DFT results

orthorhombic CSi₉ [Imm2]; PET-OMAD-S (machine-learned potential); bulk elastic modulus 99 GPa
C54 TiSi2 [Fddd], +2% uniaxial strain along [010]; PET-OMat-S (machine-learned potential); strain energy 4.004 meV/atom; axial stress under uniaxial loading (tensile positive) 4.505 GPa
orthorhombic ordered GeSe₀.₅Te₀.₅ [Pmn2₁]; DFT-LDA; average electron effective mass 0.33 m0
half-Heusler HfNiSi, biaxially strained by +3% in the (001) plane; PBE0; computed smallest valence-to-conduction band gap at the same k-point 2.087 eV
orthorhombic ordered Sn₀.₅Si₀.₅O₂ [Cmmm], biaxially strained by -1% in the (001) plane; PET-MAD-S 1.6 (machine-learned potential) (remark: without LO-TO splitting); highest-frequency Γ mode without LO–TO splitting 873 cm⁻¹
Mg2GeO4 [P-3m1], +0.8% uniaxial strain along [11-20]; DFT (PBE); atomic volume 11 Å3/atom; vs lab value: unstrained Mg2GeO4 (Fd-3m): volume = 10.01 Å³/atom (diffraction)
tetragonal barium telluride BaTe₃ [P4̄2₁m], -1.2% [100] uniaxial strain; DFT (PBEsol) (remark: doubtful); average nearest-neighbor distance 3.133 angstrom; min. Te–1NN distance 2.990 angstrom
rhombohedral lead mercury telluride PbHgTe₂ [R3̄m], pressurized to 1 GPa; optB88-vdW; mean density of states in a window of roughly ±0.2 eV centred on EF 0.365 states/eV per atom; average electron speed at the Fermi level 6.479 10⁵ m/s